First-principles data

In$_{5}$GaP$_{6}$ (space group P-4m2, tetragonal) by hybrid DFT (HSE06) -> calculated minimum direct band gap 1.526 eV
KScO2 (space group P63/mmc) by DFT (LDA) -> calculated minimum direct band gap 4.103 eV
BiTeF (space group P6$_{3}$mc, hexagonal) by r²SCAN+D3(BJ) -> calculated minimum direct band gap 1.643 eV
stannous iodide (SnI$_{2}$) (space group P3m1, trigonal), +1.12% shear, axes [0001] and [1-100] by hybrid DFT (HSE06) -> calculated minimum direct band gap 2.327 eV; vs lab value: SnI2 (layered 2H-PbI2 type (1T) monolayer, P-3m1): band gap 2.94 eV (monolayer, film, scanning tunnelling spectroscopy)
Na2AgF3 (space group Immm) by DFT (r2SCAN) -> calculated minimum direct band gap 2.688 eV
Mg$_{3}$Zn$_{4}$O$_{7}$ (space group R3m, rhombohedral), (0001)-plane biaxial strain: +1% by r²SCAN+D3(BJ)-ATM -> calculated minimum direct band gap 1.745 eV
InGa3PSb2As (space group Pmm2), -3% uniaxial strain along [001] by hybrid DFT (HSE06) -> calculated minimum direct band gap 0.582 eV, strain energy 5.115 meV atom⁻¹, axial stress under uniaxial loading (tensile positive) -1.994 GPa
La$_{2}$ZnNiO$_{6}$ (space group R-3, rhombohedral) by GW (G₀W₀@HSE06) -> calculated minimum direct band gap 3.268 eV
Be$_{2}$Cd$_{3}$S$_{3}$Se$_{2}$ (space group R3m, rhombohedral) by hybrid DFT (HSE06) -> calculated minimum direct band gap 1.685 eV
ZrSi2C3 (space group Imm2), -3.6% biaxial strain in the (100) plane, other dimensions held by DFT (LDA) (remark: doubtful: the gap is so narrow that the bands may be crossed or inverted) -> calculated minimum direct band gap 0.121 eV
Ba2SrCaS4 (space group P2/m), +2.25% uniaxial strain along [100] by DFT (LDA) -> calculated minimum direct band gap 1.965 eV
MgHgSn$_{2}$P$_{4}$ (space group I-4, tetragonal), uniaxial [001] strain of +1.6%, laterally clamped by DD-RSH-CAM -> calculated minimum direct band gap 1.180 eV